DFT results

r2SCAN+rVV10 gives KC₄ON₃H₂ (P2₁/c) an atomic volume of 13.2 Å³ per atom. Measurements on it find a volume of 13.88 Å³/atom (298 K, diffraction). r2SCAN+rVV10 gives La4Pb3 (I-43d) a shear modulus G of 28 GPa and a tensile modulus of 71 GPa. r2SCAN meta-GGA gives Ba₄In₂Se₅Te₂ (P4/mbm) a shear modulus G of 16 GPa and a tensile modulus of 40 GPa. HSE06 hybrid DFT predicts that Al₃NO₃ (R-3m) has a calculated minimum direct band gap of 5.90 eV, a crystal density of 3.75 g/cm^3 and a signed distance to the hull of all other phases (positive above) of 54 meV atom⁻¹. Measurements on Al3NO3 (cubic, Fd-3m) find a density of 3.78 g/cm³ (calculated from lattice parameter). r2SCAN meta-GGA gives Fe₇Ni₅ (Cmmm) a bulk modulus K of 187 GPa. r2SCAN meta-GGA predicts that PbCu3O6 (C2/m) has a shear modulus G of 38 GPa and a tensile modulus of 96 GPa. r2SCAN+rVV10 predicts that CeO₇Sr₂Ti₂ (I4/mmm) has an enthalpy of formation of -3.47 eV per atom. r2SCAN+D3 gives wurtsalt N₂ZnZr (11-20) (remark: a learned potential puts a cut that couldn't be used 0.16 J/m² lower) an IE (semilocal DFT) of 4.29 eV and an electron affinity χ from a semilocal functional of 1.80 eV.